Computed values

ordered Zr$_{0.25}$Ti$_{0.75}$Si$_{2}$ (Amm2) | r2SCAN | DOS within ~0.4 eV of E$_{F}$: 0.264 states/eV per atom
B2 PdAl (Pm-3m), (110) surface, 6.5 Å film | MEAM (force field) | surface energy: 1.5 J m-2
ordered CdSe$_{0.4}$Te$_{0.6}$ (Cm), neutral Cd$_\text{Te}$ (site 3 of 3), 30-atom cell | PBEsol | calculated largest eigenvalue gap in the neighborhood of the Fermi level: 0.373 eV | calculated energy gap between occupied and unoccupied states: 0.373 eV; vs lab value: undoped CdSe0.4Te0.6 (alloy): band gap 1.32 eV (minimum of gap versus composition)
BiY$_{2}$O$_{2}$ (I4/mmm) | PBE | unit-cell parameter a: 3.888 angstrom | c: 13.58 angstrom; vs lab value: a = 3.873, c = 13.264 Å (ThCr2Si2 type, polycrystal, nominal O content x = 1.6, excess interstitial O, powder XRD Rietveld)
Zn$_{5}$MgO$_{6}$ (P3m1), N$_\text{O}$ (site 3 of 6), 5.56% N | PBE+D3 | total magnetic moment per cell: 1 μB | maximum spin magnetic moment on a single atom: 0.671 μB
Sc3InN4 (P4/mmm), (110) surface, 6.8 Å film | HSE06+D3(BJ)-ATM | electron affinity: 2.4 eV
ordered Zr$_{0.5}$Ti$_{0.5}$Se$_{2}$ (P2/m), neutral Zr$_\text{i}$, under +2.4% of biaxial strain in the (100) plane, 24-atom cell, from the pure elements | r2SCAN (remark: doubtful: it includes the strain energy of another functional's geometry) | energy of formation: -1.7 eV
CuNiCo (I4mm), (100)-oriented surface, 3.7 Å film | PBE | DOS within ~0.2 eV of E$_{F}$: 1.243 states/eV per atom | spin polarization P close to the Fermi level: -73.79 % | maximum spin magnetic moment on a single atom: 1.903 μB
ordered Ga$_{0.6}$Al$_{0.2}$In$_{0.2}$As$_{0.2}$Sb$_{0.8}$ (Cm) | r2SCAN+rVV10 | average electron effective mass: 0.04 m_e
Mo$_{5}$W (P2/m), (100)-oriented surface, 8.2 Å film | PBEsol | mean distance to the closest neighbouring atom: 2.564 angstrom | extent of the slab's atomic coordinates along the surface normal: 6.729 angstrom | minimum interatomic distance: 2.451 angstrom
MoSSe (P-3m1), sheet, 1 layer | rVV10 (remark: doubtful) | electron affinity: 3.7 eV
ordered Hf$_{0.5}$Zr$_{0.5}$Si (Pmc2$_{1}$), (010)-oriented surface, 5.2 Å film | PBEsol | mean distance to the closest neighbouring atom: 2.546 angstrom | extent of the slab's atomic coordinates along the surface normal: 4.193 angstrom | minimum interatomic distance: 2.408 angstrom
ordered WSe$_{1.25}$Te$_{0.75}$ (Cm), vanadium-on-W substitution (site 1 of 4), 1 in 8 | PBE | calculated largest eigenvalue gap in the neighborhood of the Fermi level: 0.560 eV | calculated energy gap between occupied and unoccupied states: 0.000 eV
monoclinic InGaO3 (C2/m), (100) surface, 19.1 Å film | r2SCAN | surface energy: 0.6 J m-2
Ni2Cu5 (R-3m) | PET-OMat-S (machine-learned potential) (remark: without LO-TO splitting) | maximum zone-center phonon frequency (no LO-TO splitting): 279 cm⁻¹
Ag (Fm-3m) | PET-MAD-S 1.6 (machine-learned potential) | average volume per atom: 17 A^3/atom; vs lab value: volume 17.05 Å³/atom (293 K, diffraction)
ordered GaTe$_{0.5}$Se$_{0.5}$ (P6$_{3}$mc), P$_\text{Se}$, 1 in 8 | revPBE+D3(BJ) (remark: doubtful: the moment doesn't fit the electron count, so bands are partly filled on this k-mesh) | total magnetic moment per cell: 0.555 μB | maximum spin magnetic moment on a single atom: 0.042 μB
NiZrGe$_{2}$ (Pmn2$_{1}$), (100)-oriented surface, 3.9 Å film | r2SCAN | work function: 4.5 eV
CdP$_{4}$ (cadmium tetraphosphide) (P2$_{1}$/c), (010)-oriented surface, 5.1 Å film | revPBE+D3(BJ) (remark: doubtful: the cells may differ in a second way, such as a distortion that only some of them made, so their differences needn't come from the stated change) | E$_{vac}$ − E$_{VBM}$: 5.1 eV
Zn$_{2}$MgS$_{3}$ (P3m1), Ga$_\text{Zn}$ (site 1 of 2), under +1% of biaxial strain in the (0001) plane ({111} on the underlying cubic axes), 1 in 8 | LDA | ΔE$_{sub}$: 1.5 eV
Ga$_{5}$InSe$_{3}$Te$_{2}$S, sheet | WC (remark: doubtful) | electron affinity: 3.7 eV
ZrHfCO (R3m), N$_\text{O}$, 1 in 7 | r2SCAN | DOS within ~0.4 eV of E$_{F}$: 0.268 states/eV per atom
GaP (gallium phosphide), (110)-oriented surface, 7.7 Å film | PBEsol+D3(BJ) | calculated bandgap: 1.1 eV; vs lab value: GaP (F-43m): band gap 2.2 eV (p-type)
TiHgN$_{2}$ (P3m1), (11$\bar{2}$0)-oriented surface, 5.1 Å film | AM05 | E$_{vac}$ − E$_{VBM}$: 4.2 eV
MoTiS$_{2}$Te$_{2}$ (P3m1), Bi$_\text{Ti}$, 1 in 4 | r2SCAN | DOS within ~0.4 eV of E$_{F}$: 0.331 states/eV per atom
ZnCaF$_{4}$ (I4$_{1}$/a) | r2SCAN | formation enthalpy: -3.4 eV per atom
hexagonal WSi2 (P6222), Nb substituting for W, 1 in 9 | LDA (remark: doubtful: it includes the strain energy of another functional's geometry) | ΔE$_{sub}$: -1.0 eV
AuCd$_{3}$P$_{6}$ (P$\bar{1}$) | PBEsol | average distance from Cd to its 2 nearest neighbors: 2.613 angstrom
PtIrSi$_{2}$ (Pmn2$_{1}$), (100)-oriented surface, 3.5 Å film | PBEsol | surface energy: 1.7 J m-2
IrRh2Sn (I4/mmm), (100) surface, 7.9 Å film | PBEsol | DOS within ~0.2 eV of E$_{F}$: 0.889 states/eV per atom
TiHfC (R3m), (11$\bar{2}$0)-oriented surface, 7.9 Å film | PET-OMAD-S (machine-learned potential) | surface energy: 2.7 J m-2
Al3GaP3As (P1) | PBEsol | average volume per atom: 21 A^3/atom